DFT results

formula, space group, functional, result, measured
pyrite-type NiSe2, -, r²SCANh, m_spin(Ni) 1.42 Bohr magnetons, -
Heusler Ni2HfAl, Fm-3m, rVV10, m_spin(Ni) 0.00 Bohr magnetons, -
Heusler Ni2TiGa, Fm-3m, PBE+D3, m_spin(Ni) 0.00 Bohr magnetons; m_spin(Ti) 0.00 Bohr magnetons, -
pyrite-type NiS2, Pa-3, BEEF-vdW, m_spin(Ni) 0.90 Bohr magnetons, "ordered moment 1.17 μB (for Ni, 4.2 K, neutron powder diffraction)"
NiSO4, Cmcm, r²SCAN+U, m_spin(Ni) 1.73 Bohr magnetons, "ordered moment 2.1 μB (CrVO4 type, for Ni, neutron diffraction)"
L21 InTiNi2, -, revTPSS, m_spin(Ni) 0.00 Bohr magnetons; m_spin(Ti) 0.00 Bohr magnetons, -
monoclinic Ni3Ta, -, vdW-DF-cx, m_spin(Ni) 0.00 Bohr magnetons, -
tetragonal Ni3P, -, optB88-vdW, m_spin(Ni) 0.00 Bohr magnetons, -
CaCu5-type LaNi5, P6/mmm, vdW-DF2, m_spin(Ni) 0.37 Bohr magnetons, -
Ni12Yb2P7, P-6, PBE+D3, m_spin(Ni) 0.00 Bohr magnetons, -
Ni3S2, R32, r²SCAN0, m_spin(Ni) 1.24 Bohr magnetons, -
gamma′-Ni3Al, Pm-3m, HSE06+D3, m_spin(Ni) 0.56 Bohr magnetons, "ordered moment 0.075 μB (cubic Cu3Au type (L1_2), for Ni, magnetisation)"
L21 AlZrNi2, -, B3LYP, m_spin(Ni) 0.00 Bohr magnetons, -
austenitic GaMnNi2, -, vdW-DF-cx, m_spin(Ni) 0.37 Bohr magnetons; m_spin(Mn) 3.25 Bohr magnetons, "ordered moment 0.24 μB (L2_1, for Ni, extrapolated to 0 K by fit, polarised neutron scattering), ordered moment 3.86 μB (L2_1, for Mn)"
Ta2NiBa3O9, P-3m1, r²SCAN+D4, m_spin(Ni) 1.69 Bohr magnetons, -
millerite (NiS), R3m, RPBE, m_spin(Ni) 0.00 Bohr magnetons, "NiS (NiAs type, P63/mmc): ordered moment 1.66 μB (for Ni, 4.2 K, neutron diffraction)"